NiMnTe3 in P3m1 / r2SCAN+rVV10 / volume: 23.0 Å³ per atom
AgHg3Si2OF13 in R3m, #160 / DFT-r2SCAN / volume: 12.3 Å³ per atom
SrFe2TeO6 in Cmc21 / DFT-r2SCAN / volume: 13.2 Å³ per atom
CrTaO4F3 in Cc, #9 / DFT-r2SCAN / volume: 15.0 Å³ per atom
SrYGaTe4 in P-1, #2 / DFT-r2SCAN / volume: 36.7 Å³ per atom
Fe3Rh4Cd in Im-3m, #229 / DFT-r2SCAN / volume: 14.2 Å³ per atom
Ba2AuAs in Fm-3m, #225 / DFT-r2SCAN / volume: 31.8 Å³ per atom
Fe4Ni2Pt in C2/m, #12 / DFT-r2SCAN / volume: 12.2 Å³ per atom
CuBi3 in Cmce, #64 / r2SCAN+rVV10 / volume: 27.5 Å³ per atom
Cs8O(N3)3(SeO4)F in P1, #1 / r2SCAN+rVV10 / volume: 23.4 Å³ per atom
Sn2BiF in P21/m, #11 / r2SCAN+rVV10 / volume: 27.1 Å³ per atom
Mg2TeSe in I-42d / r2SCAN+rVV10 / volume: 29.5 Å³ per atom
ZnGa2As2 in Pmn21 / r2SCAN+rVV10 / volume: 21.0 Å³ per atom
Mg4CoFe10O20 in C2/c, #15 / r2SCAN+U / volume: 10.6 Å³ per atom
K5Ag4TbAu4F32 in P4, #75 / DFT-r2SCAN / volume: 16.5 Å³ per atom
Ca3NbO5 in P63/mmc, #194 / DFT-r2SCAN / volume: 14.2 Å³ per atom
TaWMn4AlSn in R3m / r2SCAN+rVV10 / volume: 15.2 Å³ per atom
Sr2Mo3O5 in I4/mmm, #139 / DFT-r2SCAN / volume: 14.0 Å³ per atom
Be4SiP4 in P-42m, #111 / SCAN / volume: 14.6 Å³ per atom
Ta2MoO7 in Cm, #8 / r2SCAN+U+rVV10 / volume: 13.7 Å³ per atom
zinc-blende InBi / r2SCAN+rVV10 / volume: 37.8 Å³ per atom [measured: InBi (P4/nmm): volume = 29.88 Å³/atom (diffraction)]
CuCoInO4 in Imma, #74 / r2SCAN+U / volume: 10.9 Å³ per atom
ZrAu2AsP in Pmm2 / r2SCAN+rVV10 / volume: 20.2 Å³ per atom
defect chalcopyrite ZnGa2Se4 in I-4 / r2SCAN+rVV10 / volume: 23.7 Å³ per atom